Simulation summary

compound; symmetry; case; theory; remark; result; experiment
OsRuAs₄; P2/m; uniaxial ε_[001] = +1.5%, ε_⊥ = 0; GW (G0W0 from PBE); -; computed direct gap E_g,dir 1.153 eV; -
NdNiPdAl3; P63/mmc; -1.5% biaxial strain in the (0001) plane; DFT (PBEsol); -; out-of-plane strain normal to (0001) 0.948 %; -
Mo₄Se₄TeS₃; Cm; -; PBE+D3(BJ); -; "shortest Se nearest-neighbour distance 2.514 Å; maximum first-shell bond length around selenium 2.525 Å"; -
CoNiGeSi; P2₁; under biaxial strain of -0.5% in the (010) plane; DFT (PBE); -; cell volume per atom 12 Å3/atom; -
VSnS₄; Cmmm; at 2 gigapascals; AM05; -; cell volume per atom 20 Å3/atom; -
thallium(I) oxide; -; free-standing 2D crystal, -1.5% in-plane biaxial strain; HSE06@PBE; -; ionisation energy 5.3 eV; -
Sn₅GeSi₂; Cm; -; DFT (r2SCAN); -; cell volume per atom 29 Å3/atom; -
Cr₂HfTiN₄; P2/m; under +1.2% shear between [100] and [010]; TPSS; doubtful; computed VBM–CBM gap 0.0 eV; -
wurtzite AlSb; P63mc; -; DFT (r2SCAN); -; "single-crystal elastic constant C33 119.4 GPa; single-crystal elastic constant C44 25.56 GPa; ν_H 0.260; empirical-model Hv 4.793 GPa; v_L (polycrystal) 4.842 km s⁻¹; polycrystalline transverse sound velocity 2.756 km s⁻¹"; "AlSb (F-43m): Knoop hardness = 400 kgf/mm², longitudinal speed of sound = 4.85 km/s (298 K), transverse speed of sound = 2.84 km/s; AlSb (zincblende, F-43m): Poisson's ratio = 0.33"
rock-salt chromium nitride; -; -; DFT (PBE); not the ground state; "density of states N(E) averaged over approximately E_F ± 0.2 eV 1.102 states/eV per atom; mean Fermi speed 2.155 10⁵ m/s; spin polarisation near the Fermi level 73.38 %; max. atomic spin moment m_s 2.519 μ_B"; ordered moment = 2.4 μB (for Cr, in the orthorhombic phase below the Néel point, by neutron diffraction)
WCoCu; P3112; -; MACE-MPA-0 (machine-learned potential); -; "shear modulus (VRH average) 66.31 GPa; modulus of elasticity (Hill average) 181.4 GPa; single-crystal elastic constant C11 367.4 GPa; single-crystal elastic constant C12 187.0 GPa; single-crystal elastic constant C13 147.3 GPa; single-crystal elastic constant C33 367.9 GPa"; -
CsCl-type CoFe; -; under biaxial strain of -2% in the (001) plane; DFT (PBEsol); -; "density 8.827 g/cc; average distance from each atom to its closest neighbor 2.413 Å; shortest Fe nearest-neighbour distance 2.413 Å; maximum first-shell bond length around iron 2.413 Å; out-of-plane strain normal to (001) 2.521 %"; unstrained CoFe (wairauite, Pm-3m): density = 8.2 g/cm³
BeSc₂P₂Te; P6̄m2; at the lattice parameters of BeSc₂P₂Se; PET-OMat-S (machine-learned potential); without LO-TO splitting; ω_max(Γ) 962 cm-1; -
MgMnSeTe; Pmm2; -; WC; -; "directionally averaged hole effective mass (harmonic mean) 0.850 m_0; max. atomic spin moment m_s 4.039 μ_B"; -
Ba2TiSnO6; Amm2; +2.4% uniaxial strain along [100], other dimensions held; GLLB-SC; doubtful; directionally averaged hole effective mass (harmonic mean) 1.374 m_0; -
LaPd; Cmcm; -; PW91; -; "density of states N(E) averaged over approximately E_F ± 0.2 eV 0.753 states/eV per atom; mean Fermi speed 4.952 10⁵ m/s"; -
sibirskite (CaHBO₃); -; -; DFT (PBE); -; CBM effective mass 0.52 m_0; -
InGa2N3; C2221; -; DFT (r2SCAN); -; computed direct gap E_g,dir 1.158 eV; -
SrTiN₂; P4/nmm; -; hybrid DFT (HSE06); -; computed direct gap E_g,dir 1.864 eV; band gap = 1.63 eV (polycrystal, optical absorption edge)
Sc3Al2GaN6; Pmm2; -; DFT (r2SCAN); -; computed direct gap E_g,dir 1.338 eV; -
In₂PAs; R3m; -; SevenNet-0+D3(BJ) (machine-learned potential); -; enthalpy of formation -0.2 eV/atom; -
In₂Al₂S₅O; C2; +1% strain applied along the [100] axis; HSE06@PBE; -; computed direct gap E_g,dir 1.683 eV; -
PdWS2Se2; P2/m; -; rev-vdW-DF2; -; enthalpy of formation -0.3 eV/atom; -
Fe₃Co₂Ni; Cmmm; under biaxial strain of +3% in the (001) plane; WC; -; computed VBM–CBM gap 0.0 eV; -